DFT results

crystal	symmetry	system	theory	remark	result	experiment
InAlLi₂I₆	Fm3̄m, #225	-	PET-OMat-S (machine-learned potential)	-	lowest zone-centre optic mode frequency (negative when imaginary) -159.9 cm^-1	-
AgHf₂	I4/mmm, #139	-	PBE	doubtful: it includes the strain energy of another functional's geometry	formation energy per atom -0.2 eV/atom	-
palladium ditelluride	P3̄m1, #164	under +2.25% shear between [11̄00] and [0001]	LDA+SOC	-	average DOS within approximately ±0.2 eV of the Fermi level 0.495 states/eV per atom	-
Sn₈CuAu	C222, #21	-2% strain applied along the [100] axis	r2SCAN	-	average DOS within approximately ±0.2 eV of the Fermi level 0.399 states/eV per atom	-
C15 Rh₂Y	-	(001) in-plane biaxial strain of -2.25%, no out-of-plane cell relaxation	PBEsol	doubtful: the k-mesh, or the interpolation on it, may be too coarse	average DOS within approximately ±0.2 eV of the Fermi level 0.519 states/eV per atom	-
Zn2AsBr	R3m	-	r²SCAN+D4+SOC	-	mean atomic volume 25 Å³/atom	-
PbCl2-type barium iodide	-	-	PBE0@PBE	-	calculated energy gap 4.9 eV	-
LaLuAl2O6	R3	+0.5% biaxial strain in the (0001) plane	PBE	doubtful	CBM effective mass 5.80 m0	-
Cd₂MgSe₃	P6₃mc, #186	-	PBE	-	bulk modulus 45 GPa	-
Pt₃S₂Se₄	P3̄m1, #164	+0.75% strain applied along the [112̄0] axis	PBE+D3(BJ)	-	unit-cell edge length a 3.706 angstrom; c lattice constant 14.28 angstrom; density 9.391 g/cc; ⟨dNN⟩ 2.474 angstrom; shortest Pt nearest-neighbour distance 2.434 angstrom; distance from Pt to its farthest first-shell neighbor 2.516 angstrom	-
tungsten disulphide	-	ultrathin sheet	HSE06@PBE	-	ionization potential (IP) 5.9 eV	-
ZrHf₂S₆	-	ultrathin sheet	rev-vdW-DF2	-	ionization potential (IP) 6.5 eV	-
ferric phosphate-II	-	-	r2SCAN	not the ground state	highest spin magnetic moment among all atomic sites 4.187 μB	FePO4 (Pnma): ordered moment = 4.15 μB (for Fe, at 2 K, by neutron diffraction, on a powder)
In₅P₂As₂Sb	Imm2, #44	(001)-plane biaxial strain: +3%	PBE	-	calculated energy gap 0.0 eV	-
SnSi₄C₅	P3m1, #156	-	PBEsol	-	CBM effective mass 0.33 m0	-
Bi4P	I4/mmm	-	PBE+D3	-	lowest zone-centre optic mode frequency (negative when imaginary) 26.56 cm^-1	-
Fe₂BiTiO₆	R3, #146	-	SCAN	-	average DOS within approximately ±0.2 eV of the Fermi level 0.698 states/eV per atom; highest spin magnetic moment among all atomic sites 3.806 μB	-
cubic BTO	Pm3̄m, #221	-	LDA	-	calculated energy gap 1.7 eV	band gap = 3.41 eV (thermal gap from high-temperature equilibrium conductivity (above 600 C), conductivity minimum vs PO2)
WZn₆O₈	Fm3̄m, #225	under 6 GPa	PBE	-	mean atomic volume 11 Å³/atom	-
KEuAu2Al2	Cm	-	PBE	-	highest spin magnetic moment among all atomic sites 6.773 μB	-
SnCuIn₂	P3m1, #156	-	PBE	-	formation energy per atom 0.1 eV/atom	-
Ni₂PAs	Amm2, #38	(001)-plane biaxial strain: -1.5%	PBE	-	average DOS within approximately ±0.4 eV of the Fermi level 0.535 states/eV per atom	-
ZrHfSe₄	-	ultrathin sheet	PBEsol	-	calculated energy gap 0.3 eV	-
LuIn2Ga	P4/mmm	-0.8% uniaxial strain along [100]	r2SCAN	-	average DOS within approximately ±0.2 eV of the Fermi level 0.382 states/eV per atom; Fermi velocity averaged over the Fermi surface 7.612 10⁵ m/s	-
rock-salt CaSe	Fm-3m	at 0.5 GPa	PBE	-	CBM effective mass 0.40 m0	-
RbBe2BO3F2	R32	-3.6% biaxial strain in the (0001) plane, other dimensions held	PBE0@PBE	-	calculated energy gap 8.7 eV	unstrained RbBe2BO3F2 (R32): optical gap = 8.18 eV (UV absorption edge)
zinc-blende ZnS	F4̄3m, #216	-	WC	-	calculated Eg (direct) 1.841 eV	band gap = 3.6 eV (β, 0 K)
NiCo₂RuSi₈	R3m, #160	-	AM05	doubtful: it includes the strain energy of another functional's geometry	formation energy per atom -0.5 eV/atom	-
TaTiHfN₃	P3̄m1, #164	P3̄m1 ordering, 33% unlike pairs	r2SCAN	-	mean atomic volume 11 Å³/atom	-
SnSi₃C₂Ge₂	P3m1, #156	-	rev-vdW-DF2	-	formation energy per atom 0.2 eV/atom	-
Sb₂Te	Cmce, #64	under 6 GPa	PET-OMat-S (machine-learned potential)	doubtful: it relaxed to a cell whose proportions differ from the given one's by over 8%	mean atomic volume 27 Å³/atom	-
Li₃SeS₂	P4/mmm, #123	under 5 GPa	PBEsol	-	mean atomic volume 14 Å³/atom	-